{"compound": "ordered W0.5Mo0.5Se2", "space_group": "P21/m, #11", "system": "uniaxial strain ∥ [100]: -1.2%", "method": "PBE+D3(BJ)", "energy relative to the unstrained cell [meV/atom]": 1.792, "uniaxial stress, positive in tension [GPa]": -2.298}
{"compound": "PbSiCl6", "space_group": "C2, #5", "system": "[100] axis strained by +2.4%, remaining dimensions unchanged", "method": "RPBE+D3", "remark": "doubtful", "mean electron mass [m_e]": 2.10}
{"compound": "CdTeMoO6", "system": "sheet", "method": "DFT (LDA)", "ionization energy [eV]": 8.12}
{"compound": "Pb3Ta2O8", "space_group": "C2, #5", "method": "DFT (PBEsol)", "mean electron mass [m_e]": 0.74}
{"compound": "TaRuRhCo", "space_group": "Pmmm, #47", "system": "at 7.5 gigapascals", "method": "WC", "density of states within about 0.2 eV of the Fermi level [states/eV per atom]": 0.912, "mean Fermi velocity [10⁵ m/s]": 3.831}
{"compound": "Zr4CN3", "space_group": "R-3m, #166", "system": "under biaxial strain of +2.4% in the (0001) plane", "method": "DFT (PBEsol)", "strain normal to the (0001) plane [%]": -1.697}
{"compound": "ordered Ge0.75Si0.25O2", "space_group": "Cmmm, #65", "system": "under biaxial strain of +1% in the (001) plane", "method": "DFT (PBEsol)", "lattice constant a [Å]": 6.224, "lattice constant b [Å]": 6.247, "lattice constant c [Å]": 5.644, "density [g/cm³]": 5.659, "mean distance to the nearest neighbour [Å]": 1.835, "shortest distance from Ge to its first shell of neighbours [Å]": 1.871}
{"compound": "Fe5NiO8", "space_group": "R-3m, #166", "system": "under biaxial strain of -1.5% in the (10-10) plane", "method": "CHGNet 0.3.0 (machine-learned potential)", "remark": "not the ground state", "volume [Å³/atom]": 10.9}
{"compound": "Sr2BiTaO6", "space_group": "Pmm2, #25", "method": "DFT (PBE)", "volume [Å³/atom]": 17.5}
{"compound": "PbFCl", "space_group": "F-43m, #216", "system": "constrained to the BaFCl lattice", "method": "HSE06@PBE", "computed smallest direct gap [eV]": 5.090, "measured": "unstrained PbFCl (P4/nmm): optical gap 4.59 eV (single crystal, transmission edge)"}
{"compound": "LaB6", "space_group": "Pm-3m, #221", "method": "DFT (r2SCAN)", "bulk modulus [GPa]": 180, "measured": "bulk modulus 164 GPa (CaB6 type)"}
{"compound": "wolframite-type ScTaO4", "space_group": "P2/c, #13", "method": "MACE-MPA-0 (machine-learned potential)", "shear modulus (Hill average) [GPa]": 68.88, "Young's modulus (Hill average) [GPa]": 181.7, "Poisson's ratio (Hill average)": 0.319, "longitudinal speed of sound in a polycrystal [km/s]": 6.219, "transverse speed of sound in a polycrystal [km/s]": 3.206, "elastic Debye temperature [K]": 467.2}